Computed values

optB88-vdW run on tetragonal CoSi2WZr in I-4m2, no. 119 finished: density of states within about 0.4 eV of the Fermi level = 0.888 states/eV per atom, spin polarisation near the Fermi level = -19.31 %, largest spin moment on one atom = 0.889 μB
optB88-vdW run on tetragonal Ge3Ir4La2Zn in P-4m2, no. 115, neutral interstitial N atom (N(i)), 30-atom cell finished: density of states within about 0.4 eV of the Fermi level = 0.495 states/eV per atom
HSE06 run on tetragonal NbSnZr in I4/mmm, no. 139 finished: density of states within about 0.4 eV of the Fermi level = 0.453 states/eV per atom
r2SCAN+D3(BJ) run on triclinic HfPt2S10Ta2 in P-1, no. 2, substitutional As on the S site (AsS) (next to 1 Hf and 2 Ta), 1 in 20 finished: density of states within about 0.4 eV of the Fermi level = 0.280 states/eV per atom
PBEsol run on cubic CFe3Mg in Pm-3m, no. 221 finished: density of states within about 0.4 eV of the Fermi level = 0.861 states/eV per atom, spin polarisation near the Fermi level = -51.33 %, shear modulus (Hill average) = 114.5 GPa, Young's modulus (Hill average) = 291.5 GPa, elastic constant C11 = 419.9 GPa, elastic constant C12 = 110.3 GPa
v2-sregTM run on cubic cobalt (Co) in Fm-3m, no. 225 finished: density of states within about 0.4 eV of the Fermi level = 0.933 states/eV per atom, spin polarisation near the Fermi level = -69.60 %, largest spin moment on one atom = 1.768 μB [measured: Co (cubic close-packed (fcc), nanocrystalline, Fm-3m): ordered moment 1.8 μB (film, 21.6 nm, for Co, 300 K, SQUID magnetometry)]
r²SCAN run on tetragonal C4MoNb2Ti in I-4m2, no. 119, substitutional Fe on the Mo site (FeMo), 1 in 4 finished: density of states within about 0.4 eV of the Fermi level = 0.381 states/eV per atom, spin polarisation near the Fermi level = -4.25 %, net spin moment of the cell = 4.538 μB, largest spin moment on one atom = 3.420 μB
PBEsol run on triclinic Al3CuY3 in P-1, no. 2, substitutional Si on the Al site (SiAl) (next to 2 Al), 1 in 12 finished: density of states within about 0.4 eV of the Fermi level = 0.836 states/eV per atom
optPBE-vdW run on A15 AuTa3, substitutional La on the Ta site (LaTa), 1 in 24 finished: density of states within about 0.4 eV of the Fermi level = 1.035 states/eV per atom
r2SCAN+rVV10 run on monoclinic CuFeNiPd8 in Cm, no. 8 finished: density of states within about 0.4 eV of the Fermi level = 0.794 states/eV per atom, spin polarisation near the Fermi level = -44.55 %, largest spin moment on one atom = 3.611 μB
HISS run on monoclinic Mo8V3 in C2/m, no. 12, substitutional Ti on the vanadium site (Ti(V)) (site 2 of 2), 1 in 9 finished: density of states within about 0.4 eV of the Fermi level = 0.430 states/eV per atom
mTASK run on tetragonal Ba4LaMg5 in P4/mmm, no. 123, neutral antisite Ba on the La sublattice (BaLa), 40-atom cell finished: density of states within about 0.4 eV of the Fermi level = 0.792 states/eV per atom
HISS run on Mn3Ge in Pm-3m finished: density of states within about 0.4 eV of the Fermi level = 0.490 states/eV per atom, spin polarisation near the Fermi level = -27.53 %, largest spin moment on one atom = 3.484 μB [measured: Mn3Ge (P63/mmc): ordered moment 2.5 μB (for Mn, roughly, at 100 K, by neutron diffraction, on a powder)]
PBEsol run on cubic LaO4Sc2 in Fd-3m, no. 227, neutral missing Sc atom (VSc), 56-atom cell finished: density of states within about 0.4 eV of the Fermi level = 0.312 states/eV per atom
AM05 run on cubic Co2FeSi in Fm-3m, no. 225 finished: density of states within about 0.4 eV of the Fermi level = 1.186 states/eV per atom, spin polarisation near the Fermi level = -66.63 %, largest spin moment on one atom = 2.664 μB [measured: ordered moment 2.6 μB (L2_1 full Heusler, for Fe, 300 K, XMCD at L2)]
r²SCAN run on hexagonal Mo4O3Zr9 in P6_3/mmc, no. 194, substitutional S on the O site (SO), 1 in 6 finished: density of states within about 0.4 eV of the Fermi level = 0.641 states/eV per atom
rVV10 run on trigonal ordered Sn0.8Ge0.2Se2 in P-3m1, no. 164, substitutional In on the Sn site (InSn) (site 2 of 2), 1 in 12 (remark: doubtful: it relaxed to a cell whose proportions differ from the given one's by over 8%) finished: density of states within about 0.4 eV of the Fermi level = 0.431 states/eV per atom
r²SCAN run on tetragonal InIr4Sb3Sr2 in P-4m2, no. 115, neutral missing Sb atom (VSb) (5-fold site), 40-atom cell finished: density of states within about 0.4 eV of the Fermi level = 0.514 states/eV per atom
r²SCAN run on trigonal Al2CuHf2Ni3 in P3m1, no. 156, substitutional Fe on the Ni site (FeNi) (next to 3 Al, 1 Cu, 4 Hf and 3 Ni), 16.7% Fe finished: density of states within about 0.4 eV of the Fermi level = 0.526 states/eV per atom
LAK run on cubic ordered Li2RhAl0.75Ga0.25 in P-43m, no. 215 finished: density of states within about 0.4 eV of the Fermi level = 0.296 states/eV per atom, energy of mixing from Li2RhGa and Li2RhAl in the F-43m structure = -1.214 meV/atom
r²SCAN run on rhombohedral BS3Te4Y8 in R-3m, no. 166, neutral missing Te atom (VTe) (site 1 of 2), 32-atom cell finished: density of states within about 0.4 eV of the Fermi level = 0.387 states/eV per atom
optB88-vdW run on TiNb2Mo2Co in I4/mmm finished: density of states within about 0.4 eV of the Fermi level = 0.880 states/eV per atom
r2SCAN-L run on cubic Cr2Mo in Fd-3m, no. 227, substitutional W on the Cr site (WCr), 1 in 16 finished: density of states within about 0.4 eV of the Fermi level = 1.291 states/eV per atom
PBEsol run on tetragonal Ba3O7Sc2 in I4/mmm, no. 139, neutral Ba self-interstitial (Ba(i)), 24-atom cell finished: density of states within about 0.4 eV of the Fermi level = 0.777 states/eV per atom
r2SCAN+SOC run on tetragonal BiLa2Pd4Sb3 in P-4m2, no. 115, substitutional Au on the Pd site (AuPd) (site 2 of 3), 1 in 16 finished: density of states within about 0.4 eV of the Fermi level = 0.400 states/eV per atom
r²SCAN run on orthorhombic AlCY in Cmcm, no. 63, substitutional Zn on the Al site (ZnAl), 1 in 12 finished: density of states within about 0.4 eV of the Fermi level = 0.127 states/eV per atom
r2SCAN+rVV10+SOC run on trigonal Se2TaTe2W in P3m1, no. 156 finished: density of states within about 0.4 eV of the Fermi level = 0.374 states/eV per atom
LDA run on orthorhombic HfSi2Ta3 in Fmm2, no. 42 finished: density of states within about 0.4 eV of the Fermi level = 0.575 states/eV per atom
BEEF-vdW run on orthorhombic Co6CuNi3 in Amm2, no. 38, neutral missing Co atom (VCo) (next to 7 Co, 1 Cu and 4 Ni), 30-atom cell finished: density of states within about 0.4 eV of the Fermi level = 1.059 states/eV per atom, spin polarisation near the Fermi level = -71.06 %, net spin moment of the cell = 34.2 μB, largest spin moment on one atom = 1.747 μB
PBEsol+SOC run on monoclinic Al2CoPt in P2_1, no. 4 finished: density of states within about 0.4 eV of the Fermi level = 0.644 states/eV per atom, largest spin moment on one atom = 0.611 μB, largest orbital moment on one atom, in size = 0.032 μB
MS0 run on cubic HfWZn4 in F-43m, no. 216, neutral antisite Zn on the W sublattice (ZnW), 24-atom cell finished: density of states within about 0.4 eV of the Fermi level = 0.424 states/eV per atom
LDA run on orthorhombic ordered Ba0.5Sr0.5PtPb3 in Amm2, no. 38 finished: density of states within about 0.4 eV of the Fermi level = 0.405 states/eV per atom